[hybrid DFT (HSE06)] rhombohedral CdO4Sc2 (space group R3m): theoretical minimum direct band gap = 3.734 eV
[hybrid DFT (HSE06)] K2CaTiS4 (space group P2/m): theoretical minimum direct band gap = 1.382 eV
[hybrid DFT (HSE06)] Ga2PAs (space group C2/m): theoretical minimum direct band gap = 1.349 eV; vs experimental value: GaP0.5As0.5 (alloy, F-43m): smallest direct gap = 2.04 eV (polycrystal, 1e+17 carriers per cm³, 300 K, electroreflectance)
[LDA+U] NaTlCaS2 (space group C2/m): theoretical minimum direct band gap = 2.090 eV
[B3LYP+SOC] InGa3As2Sb2 (space group Amm2), at 6 GPa (remark: doubtful: the k-mesh, or the interpolation on it, may be too coarse): theoretical minimum direct band gap = 0.466 eV
[DFT (r2SCAN)] orthorhombic ordered Cd0.5Zn0.5Te (space group Pmn21): theoretical minimum direct band gap = 1.367 eV
[hybrid DFT (HSE06)] orthorhombic ordered Ga2.5Al0.5P2Bi (space group Pmm2): theoretical minimum direct band gap = 0.386 eV
[HSE03] trigonal AgF6GaSn (space group P312), -3% biaxial strain in the (11-20) plane: theoretical minimum direct band gap = 4.128 eV
[DFT-PBEsol] orthorhombic S3Sb2 (space group Fdd2): theoretical minimum direct band gap = 0.478 eV; vs experimental value: S3Sb2 (Pnma): smallest direct gap = 1.72 eV (single crystal, direct, optical absorption)
[HLE17] tetragonal ordered Mg0.25Cd0.5Hg0.25Te (space group I-42m): theoretical minimum direct band gap = 1.334 eV
[DFT-PBEsol] trigonal O8P2PbZr (space group P-3m1), on the lattice of BaZrP2O8: theoretical minimum direct band gap = 4.030 eV
[SCAN+rVV10] tetragonal AlSb (space group P42/mnm), -1.5% uniaxial strain along [110], other dimensions held: theoretical minimum direct band gap = 0.975 eV; vs experimental value: AlSb (F-43m): smallest direct gap = 2.22 eV (single crystal, 300 K, p-type, electroreflectance)
[DFT (r2SCAN)] rhombohedral BeCs4Sb2 (space group R-3m): theoretical minimum direct band gap = 1.595 eV
[hybrid DFT (HSE06)] orthorhombic ordered Ga0.25Al0.25In0.5Sb0.25As0.75 (space group Pmm2): theoretical minimum direct band gap = 0.827 eV, Hill-averaged shear modulus GH = 34.04 GPa, modulus of elasticity (Hill average) = 85.98 GPa, isotropic Poisson ratio (VRH) = 0.263, theoretical Vickers hardness (Hv, empirical model) = 5.140 GPa, longitudinal wave speed cL in a polycrystal = 4.527 km/s
[BEEF-vdW] ZnI2 (space group P-3m1), on the lattice of ZnAt2: theoretical minimum direct band gap = 2.252 eV; vs experimental value: unstrained ZnI2 (I41/acd): band gap = 4.75 eV
[hybrid DFT (HSE06)] trigonal CdO6SnTe (space group P312): theoretical minimum direct band gap = 3.761 eV
[hybrid DFT (HSE06)] monoclinic ordered Sn0.25Ge0.75S (space group Pm), -2.4% biaxial strain in the (001) plane: theoretical minimum direct band gap = 1.279 eV; vs experimental value: Sn0.25Ge0.75S (Pnma): smallest direct gap = 1.43 eV (nanostructure, diffuse reflectance)
[GLLB-SC] trigonal Ca2MgSe3 (space group P-3m1): theoretical minimum direct band gap = 4.813 eV
[DD-r2SCANH] MgGeAs2 (space group Pna21): theoretical minimum direct band gap = 1.764 eV
[hybrid DFT (HSE06)] monoclinic Al2As4Sr3 (space group C2/m): theoretical minimum direct band gap = 1.147 eV
[PBE0@PBE] LuTlTe2 (space group R-3m): theoretical minimum direct band gap = 2.593 eV
[hybrid DFT (HSE06)] orthorhombic Bi6Cd4O13 (space group Amm2): theoretical minimum direct band gap = 2.814 eV
[PBEsol+D3] orthorhombic AtH4N (space group Imm2), +1% biaxial strain in the (001) plane: theoretical minimum direct band gap = 3.381 eV
[DFT (LDA)] Ca2LaNbO6 (space group I4/m): theoretical minimum direct band gap = 3.132 eV
[r2SCAN+D3(BJ)-ATM+SOC] trigonal KLuSe2 (space group P-3m1), -2% biaxial strain in the (10-10) plane: theoretical minimum direct band gap = 2.762 eV
[DFT (r2SCAN)] orthorhombic HKO2Si (space group Cmcm), on the lattice of KCO2H: theoretical minimum direct band gap = 2.361 eV
[revM11] trigonal Mg5O6Zn (space group P-3m1), +2.25% biaxial strain in the (0001) plane, other dimensions held: theoretical minimum direct band gap = 11.13 eV
[AM05] Ag2GaAlS4 (space group I-4): theoretical minimum direct band gap = 1.445 eV
[QSGW] rutile GeO2 (space group P42/mnm), -1% uniaxial strain along [001]: theoretical minimum direct band gap = 5.414 eV; vs experimental value: unstrained GeO2 (rutile, P42/mnm): band gap = 4.68 eV
[HISS] TiO2(B) (space group C2/m), +1.5% uniaxial strain along [001]: theoretical minimum direct band gap = 5.361 eV; vs experimental value: unstrained TiO2 (anatase, I41/amd): smallest direct gap = 3.5 eV
[DFT (LDA)] Tl2HgSiSe4 (space group I-42m): theoretical minimum direct band gap = 0.424 eV
[vdW-DF] rhombohedral HNbS2 (space group R3m): theoretical minimum direct band gap = 2.212 eV